DFT results

## Au2AgSn (P4/mmm)
DFT-PBEsol results
mean atomic volume: 19 Å³/atom

## V3Zn (Cmmm)
DFT-HSE06 results
mean atomic volume: 13 Å³/atom

## AlNbO4 (I-4m2)
LAK results
mean atomic volume: 12 Å³/atom

## WVSi2C4 (P3m1)
DFT-PBEsol results
mean atomic volume: 11 Å³/atom

## SbNbO4 (Cmc2_1)
DFT-HSE06 results
mean atomic volume: 14 Å³/atom
experiment: SbNbO4 (Pna21): volume 13.47 Å³/atom (diffraction)

## Cd2MgSeTe2 (C2)
optB88-vdW results
mean atomic volume: 28 Å³/atom

## YNbO4 (C2/m)
HISS results
mean atomic volume: 15 Å³/atom
experiment: YNbO4 (C2/c): volume 12.22 Å³/atom (diffraction)

## Y6Pb3O2 (I4/mmm)
DFT-PBEsol results
mean atomic volume: 24 Å³/atom

## Sn5GeSi2C2 (Cm)
AM05 results
mean atomic volume: 22 Å³/atom

## Na2SrGeCl6 (R3)
MACE-MPA-0 (machine-learned potential) results
mean atomic volume: 28 Å³/atom

## LiBaSH (P4/nmm)
DFT (LDA) results
mean atomic volume: 20 Å³/atom

## HfZrRh2As2 (R3m)
DFT-PBEsol results
mean atomic volume: 18 Å³/atom